Within DFT (r2SCAN), the (100) surface plane of tetragonal Cu2GdSi2 (I4/mmm) (7.9 Å film) is found to have a spin polarization ratio near the Fermi energy of 27.45 % and a largest local magnetic moment (spin contribution) of 6.941 Bohr magnetons.
Within DFT-PBEsol, the (10-11) surface plane of rhombohedral Co2Ir3 (R-3m) (4.6 Å film) is found to have a spin polarization ratio near the Fermi energy of -18.95 % and a largest local magnetic moment (spin contribution) of 1.815 Bohr magnetons.
Within r2SCAN+rVV10, MnV2O4 (I41/amd) (remark: not the ground state) is found to have a spin polarization ratio near the Fermi energy of 98.95 % and a largest local magnetic moment (spin contribution) of 4.137 Bohr magnetons. Experiment gives MnV2O4 (Fd-3m) an ordered moment of 4.2 μB (for Mn, roughly, at 5 K, by neutron diffraction, on a powder).
The (111) surface plane of cubic Tl3Ho (Pm-3m) (8.1 Å film) was studied in DFT-PBEsol (remark: doubtful), where its spin polarization ratio near the Fermi energy equals -67.42 %.
Within DFT (r2SCAN), the (101) surface plane of tetragonal Co2Sr3O4Cl2 (I4/mmm) (11.4 Å film) is found to have a spin polarization ratio near the Fermi energy of -74.14 % and a largest local magnetic moment (spin contribution) of 2.440 Bohr magnetons.
Within DFT (r2SCAN), a neutral As vacancy (V_As) in tetragonal Zn2MnBa2As2O2 (I4/mmm) (36-atom cell) (remark: doubtful) is found to have a spin polarization ratio near the Fermi energy of -25.61 %.
Within DFT (r2SCAN), Cr replacing Au (Cr_Au) in NiAs-type SnAu (1 in 16) is found to have a spin polarization ratio near the Fermi energy of -4.45 % and a largest local magnetic moment (spin contribution) of 3.780 Bohr magnetons.
The (100) surface of FePt2Ga (I4/mmm) (7.8 Å film) was studied in DFT-PBEsol (remark: doubtful), where its spin polarization ratio near the Fermi energy equals -52.58 %.
Within DFT-PBEsol, the (110) surface plane of tetragonal MoSrF6 (I4/m) (8.7 Å film) is found to have a spin polarization ratio near the Fermi energy of 100 % and a largest local magnetic moment (spin contribution) of 1.645 Bohr magnetons.
Within DFT-PBEsol, the (100) surface plane of anti-ThCr2Si2-type BiGd2O2 (5.8 Å film) (remark: doubtful) is found to have a spin polarization ratio near the Fermi energy of -16.89 %.
The (100) surface plane of tetragonal MnPdCaGe2 (I-4m2) (4.1 Å film) was studied in hybrid DFT (HSE06) (remark: doubtful), where its spin polarization ratio near the Fermi energy equals -5.49 %.
Within BEEF-vdW, Ir substituting for Co (site 2 of 3) in NbMoCo4 (P-6m2) (1 in 24) is found to have a spin polarization ratio near the Fermi energy of -15.78 %, a total magnetization of the cell of 26.71 Bohr magnetons and a largest local magnetic moment (spin contribution) of 1.354 Bohr magnetons.